Calculated properties

compound & symmetry & system & lab value & method & volume [Å³/atom] \\
\hline
ordered HgS0.2Se0.4Te0.4 & R3m & - & - & revPBE & 32.1 \\
AgLiTe & Pnma & - & - & PBEsol & 21.2 \\
ordered Sn0.25Ge0.375Si0.375 & Cm & - & - & PET-MAD-S 1.6 (machine-learned potential) & 24.5 \\
hexagonal CdTe & - & biaxially strained by -1% in the (0001) plane & unstrained CdTe (F-43m): volume = 34.01 Å³/atom (diffraction) & Stillinger-Weber (force field) & 33.5 \\
ReNiP & Pnma & - & - & LDA & 11.6 \\
ordered Sn0.125Si0.875C & Cm & - & - & PBEsol & 11.0 \\
covellite CuS & P6_3/mmc & +2.4% axial strain in the [0001] direction & unstrained CuS (P63/mmc): volume = 17.01 Å³/atom (diffraction) & MACE-MPA-0 (machine-learned potential) & 17.4 \\
CoNi4Si10 & I4/m & - & - & MACE-MPA-0 (machine-learned potential) & 13.3 \\
EuPdCd4 & Cmcm & - & - & PBE+U & 24.7 \\
Cr4CAsP & P-62m & - & - & PBE & 11.5 \\
2H-WS2 & P6_3/mmc & - & volume = 17.68 Å³/atom (diffraction) & vdW-DF-cx & 17.6 \\
ZrSeO4 & P2/m & pressurized to 7.5 GPa & - & PET-OMat-S (machine-learned potential) & 12.1 \\
CrFeSb2 & P-3m1 & - & - & MACE-MPA-0 (machine-learned potential) & 18.9 \\
ordered Sn0.25Ge0.5Si0.25O2 & P2/m & biaxially strained by +0.5% in the (001) plane & - & PBEsol & 9.7 \\
MgSnAs2 & R3m & -4.5% axial strain in the [0001] direction & - & MACE-MPA-0 (machine-learned potential) & 28.0 \\
CuZnS2 & Pmc2_1 & - & - & PBEsol & 18.1 \\